Computed values

DFT (r2SCAN) run on GeVCSn (space group Pmm2) finished: volume = 18.6 Å³/atom
DFT (PBEsol) run on V2H (space group C2/m), +3% biaxial strain in the (001) plane finished: volume = 9.6 Å³/atom
DFT (PBEsol) run on ruthenium (Ru), +2.25% biaxial strain parallel to (10-10) finished: volume = 13.7 Å³/atom; vs lab value: unstrained Ru (P63/mmc): volume = 13.55 Å³/atom (diffraction)
rev-vdW-DF2 run on orthorhombic silicon diselenide, +1.5% biaxial strain parallel to (001) finished: volume = 28.4 Å³/atom; vs lab value: unstrained SiSe2 (Ibam): volume = 28.28 Å³/atom (diffraction)
DFT (r2SCAN) run on niobium (Nb) finished: volume = 18.0 Å³/atom; vs lab value: volume = 18.56 Å³/atom (diffraction)
DFT (PBE) run on La3V3Tl2C2 (space group P-4m2) finished: volume = 21.3 Å³/atom
Tersoff (force field) run on Ge3Si7 (space group Imm2) finished: volume = 20.8 Å³/atom
rev-vdW-DF2 run on WSnS3Se (space group P3m1) finished: volume = 21.2 Å³/atom